Computed values

formula & symmetry & case & experimental value & theory & remark & result \\
\hline
Pt$_{2}$Ge & #157 & aluminum atom occupying a germanium lattice site (site 2 of 2), 1 in every 9 substituted & - & DFT-PBE & - & density of states within about 0.4 eV of the Fermi level 0.274 states/eV per atom \\
D022 TaAl$_{3}$ & - & - & volume 15.75 Å³/atom (293 K, diffraction) & DFT-PBE & - & volume 16.0 Å³ per atom \\
HfZrO4 & Pmmn & (100) surface, 7.1 Å film & - & DFT-PBEsol & - & mean distance to the nearest neighbour 2.006 Å; distance between the film's outermost nuclei 5.709 Å; shortest distance between two atoms 1.979 Å \\
CoCO3 & R-3c & B substituting for C, 25% B & - & DFT (LDA) & not the ground state; doubtful: the moment doesn't fit the electron count, so bands are partly filled on this k-mesh & net spin moment of the cell 12.42 μB; largest spin moment on one atom 2.556 μB \\